Simulation summary

LaIrGe3 (I4mm, #107), (100)-oriented surface, 4.4 Å film | optB88-vdW (remark: doubtful) | DOS within ~0.2 eV of EF: 0.654 states/eV per atom
B1 indium mononitride, (001)-oriented surface, 9.4 Å film | RPBE (remark: doubtful) | DOS within ~0.2 eV of EF: 0.108 states/eV per atom
Ti2V2CN (C2/m), (100) surface, 3.4 Å film | r2SCAN (remark: doubtful: the cells may be in different spin or electronic states, so their differences needn't come from the stated change) | DOS within ~0.2 eV of EF: 1.031 states/eV per atom
VAu4 (I4/m, #87) | PBEsol | DOS within ~0.2 eV of EF: 0.867 states/eV per atom | spin polarization near EF: 72.00 % | maximum spin magnetic moment on a single atom: 1.683 μ_B [measured: ordered moment = 1 μB (for V, pulsed-field magnetization)]
MoSi2-type Ti2Zn (I4/mmm, #139), (001)-oriented surface, 5.4 Å film | PBE | DOS within ~0.2 eV of EF: 2.586 states/eV per atom
cubic palladium diselenide, (001)-oriented surface, 12.5 Å film | RPBE | DOS within ~0.2 eV of EF: 0.452 states/eV per atom
vanadium(IV) sulfide (P-3m1, #164) | PBE | DOS within ~0.2 eV of EF: 0.698 states/eV per atom | Fermi-surface average of vF: 3.316 10⁵ m/s
ThSbTe (P4/nmm, #129), (100)-oriented surface, 6.6 Å film | r2SCAN+SOC | DOS within ~0.2 eV of EF: 0.442 states/eV per atom
HfRu, (110)-oriented film, about 11 Å thick, with Be for the outermost Hf | PBEsol | DOS within ~0.2 eV of EF: 0.501 states/eV per atom
AuCuSnBi (P3m1, #156) | PBEsol | DOS within ~0.2 eV of EF: 0.441 states/eV per atom | Fermi-surface average of vF: 8.120 10⁵ m/s
TaGe2, (0001) film, about 9 Å thick | r2SCAN | DOS within ~0.2 eV of EF: 0.546 states/eV per atom
TiRhCoAl (P4mm, #99), (110)-oriented surface, 6.4 Å film | PBE | DOS within ~0.2 eV of EF: 0.544 states/eV per atom
PdAuSn8 (C222) | LDA | DOS within ~0.2 eV of EF: 0.423 states/eV per atom
TiW2 (C2/m, #12), (100)-oriented surface, 15.7 Å film | r2SCAN | DOS within ~0.2 eV of EF: 1.018 states/eV per atom
ordered W0.75Mo0.25 (R-3m, #166) | PBE | DOS within ~0.2 eV of EF: 0.496 states/eV per atom | Fermi-surface average of vF: 7.542 10⁵ m/s
Hf3C2N (Immm, #71), (001)-oriented surface, 4.9 Å film | PBEsol | DOS within ~0.2 eV of EF: 0.626 states/eV per atom
WC-type niobium(III) nitride, (11-20)-oriented surface, 7.4 Å film | LDA | DOS within ~0.2 eV of EF: 0.590 states/eV per atom
titanium monosilicide, (010)-oriented film, about 8 Å thick, with Zr for the outermost Ti | r2SCAN | DOS within ~0.2 eV of EF: 0.601 states/eV per atom
CoNi2Si6 (I4/mmm), (100) surface, 3.8 Å film | PW91 | DOS within ~0.2 eV of EF: 0.428 states/eV per atom
ordered PdGe0.5Si0.5 (Pmn21, #31), (100)-oriented surface, 8.7 Å film | PBE | DOS within ~0.2 eV of EF: 0.412 states/eV per atom
fcc aluminium, (311)-oriented surface, 10.9 Å film | LDA | DOS within ~0.2 eV of EF: 0.440 states/eV per atom
fcc La (Fm-3m) | r2SCAN+D3(BJ) | DOS within ~0.2 eV of EF: 1.782 states/eV per atom | Fermi-surface average of vF: 4.238 10⁵ m/s
RuCoNi (P21/m, #11), (010)-oriented surface, 3.8 Å film | vdW-DF | DOS within ~0.2 eV of EF: 1.731 states/eV per atom | spin polarization near EF: -14.66 % | maximum spin magnetic moment on a single atom: 1.459 μ_B
fcc metallic silver, (111)-oriented surface, 14.4 Å film | SCC-DFTB (tight binding) | DOS within ~0.2 eV of EF: 0.349 states/eV per atom
iron(III) oxychloride (Pmmn, #59), atomically thin sheet, 2 layers | rev-vdW-DF2 (remark: not the ground state) | DOS within ~0.2 eV of EF: 1.039 states/eV per atom | spin polarization near EF: -45.68 % | maximum spin magnetic moment on a single atom: 3.358 μ_B
PdPt (P4/nmm, #129), (100)-oriented surface, 8.2 Å film | LDA | DOS within ~0.2 eV of EF: 2.049 states/eV per atom
TaWN2 (P3m1, #156) | r2SCAN | DOS within ~0.2 eV of EF: 0.730 states/eV per atom | Fermi-surface average of vF: 2.795 10⁵ m/s
fcc cobalt metal | revPBE | DOS within ~0.2 eV of EF: 1.115 states/eV per atom | Fermi-surface average of vF: 3.865 10⁵ m/s | spin polarization near EF: -73.78 % | maximum spin magnetic moment on a single atom: 1.643 μ_B [measured: Co (cubic close-packed (fcc), nanocrystalline, Fm-3m): ordered moment = 1.8 μB (film, 21.6 nm, for Co, 300 K, SQUID magnetometry)]
Ag2CuSn (P21/m, #11), (010)-oriented surface, 4.5 Å film | LDA (remark: doubtful: the k-mesh, or the interpolation on it, may be too coarse) | DOS within ~0.2 eV of EF: 0.439 states/eV per atom
orthorhombic nickel monogermanide, (110)-oriented surface, 8.7 Å film | r2SCAN | DOS within ~0.2 eV of EF: 0.382 states/eV per atom
elemental magnesium (Fm-3m, #225), (311)-oriented surface, 6.8 Å film | r2SCAN | DOS within ~0.2 eV of EF: 0.491 states/eV per atom
Ti2CN (P-3m1, #164), (10-10)-oriented surface, 7.8 Å film | PBE | DOS within ~0.2 eV of EF: 0.669 states/eV per atom